First-principles data

With BEEF-vdW, we obtain for a (001) film of TiTa2Ge6 (about 14 Å thick ({0001} on the underlying hexagonal axes), with Mo for the outermost Ta) a density of states within about 0.2 eV of the Fermi energy of 0.669 states/eV per atom.

Calculations on a neutral S vacancy in Pt2SSe (P-4m2) (32-atom cell) with DFT-HSE06 yield a calculated widest DOS gap near the Fermi level E_F of 1.196 eV and a calculated energy gap between occupied and unoccupied states of 1.196 eV.

Calculations on a neutral zinc vacancy (next to 4 Se) in rhombohedral Cd3Zn2Se4Te (No. 160) (pure-element reservoirs, 40-atom supercell) with DFT-r2SCAN yield a defect formation energy of 3.22 eV.

With DFT-PBEsol, we obtain for RhAuIn4 (P4/mmm) a bulk modulus of 92 GPa.

Calculations on a nickel-on-rhodium substitution in orthorhombic niobium rhodium arsenide (NbRhAs2) (No. 62) (1 of 8 replaced) with DFT-r2SCAN yield an a-axis length of 5.701 Å, a b-axis lattice constant of 3.548 Å, a cell parameter along the c axis of 12.82 Å, a ⟨d_NN⟩ (dopant site, 5-fold coordination) of 2.461 Å and a volumetric strain based on volume per atom of -0.653 %.

With r²SCAN+SOC, we obtain for Ca4Pt3 (R-3m) a density of states within about 0.4 eV of the Fermi energy of 0.342 states/eV per atom.

With DFT-r2SCAN, we obtain for Cu substituting for Ni (next to 9 Ni and 3 Pd) in Co4Pd3Ni3 (P3m1) (16.7% Cu) an a-axis length of 2.604 Å, a cell parameter along the c axis of 20.79 Å, a ⟨d_NN⟩ (dopant site, 12-fold coordination) of 2.597 Å and a volumetric strain based on volume per atom of 0.371 %.

Experiment gives MgPbF6 (R-3) a volume of 13.88 Å³/atom (diffraction). With PET-OMat-S (machine-learned potential), we obtain for rhombohedral magnesium lead fluoride (MgPbF6) (No. 148) a cell volume per atom of 15.2 A^3/atom.

With DFT-r2SCAN, we obtain for CrPd4Au4 (I4/mmm) (remark: not the ground state) a density of states within about 0.4 eV of the Fermi energy of 0.672 states/eV per atom, a spin polarisation near the Fermi level of 36.91 % and a max. atomic spin moment m_s of 3.585 μ_B.

With optB88-vdW, we obtain for the (10-10) surface of Y3Ir2AgIn3 (P-62m) (19.7 Å film) (remark: doubtful) a density of states within about 0.2 eV of the Fermi energy of 0.586 states/eV per atom.

With DFT-r2SCAN, we obtain for T1-pentamolybdenum trisilicide a density of states within about 0.4 eV of the Fermi energy of 0.609 states/eV per atom.

With DFT (LDA), we obtain for tetragonal MoCo3Al2 intermetallic (No. 123) a density of states within about 0.2 eV of the Fermi energy of 0.493 states/eV per atom.

Calculations on Ba2SrAu6 (P6/mmm) with DFT-r2SCAN yield a ΔE_f of -0.80 eV per atom.

With OFR2, we obtain for trigonal barium nickel oxide (BaNiO2) (No. 152) a total magnetic moment per atom of 0.50 μB per atom.

With HISS, we obtain for the (001) surface of HfPdAu2 (Pmmn) (20.0 Å film) an electron work function of 4.57 eV.

With DFT-PBEsol, we obtain for trigonal barium zirconium iron oxide (Ba3ZrFe2O9) (No. 164) a max. atomic spin moment m_s of 2.879 μ_B.

Calculations on a sheet of W3MoS8 (Pm) (2 layers) with HSEsol (remark: doubtful) yield a VBM depth below vacuum of 5.81 eV.

With DFT-HSE06, we obtain for a (100) film of NiAgZn4 intermetallic (approximately 13 Å in thickness, {001}-oriented in the parent tetragonal frame, cadmium in place of the outermost zinc) an electron work function of 3.69 eV.

With DFT-HSE06, we obtain for a sodium-on-hafnium substitution in orthorhombic ordered Hf0.5Zr0.5N (No. 59) (1 of 8 replaced) a density of states within about 0.4 eV of the Fermi energy of 0.207 states/eV per atom.

With DFT-r2SCAN, we obtain for monoclinic Na4Lu4Se5S3 (No. 8) an electron band mass of 0.48 m_e.

Calculations on a neutral hafnium vacancy in tetragonal hafnium palladium hydride (Hf2PdH2) (No. 139) (pure-element reservoirs, 25-atom supercell) with DFT-PBEsol yield a defect formation energy of 1.97 eV.

Calculations on Cd substituting for Ga (site 6 of 6) in Ga3PAsSb (Pm) (1 in 12) with DFT (LDA) (remark: doubtful: it includes the strain energy of another functional's geometry) yield an energy of substitution of 0.84 eV.

Calculations on Pt substituting for Ge in Hf2Ge (I4/mcm) (1 in 8) with DFT-PBEsol yield an energy of substitution of 0.49 eV.

With DFT-HSE06, we obtain for cubic TiNb2Mo intermetallic (No. 216) a density of states within about 0.2 eV of the Fermi energy of 1.203 states/eV per atom and an average band velocity magnitude at E_F of 5.465 10⁵ m/s.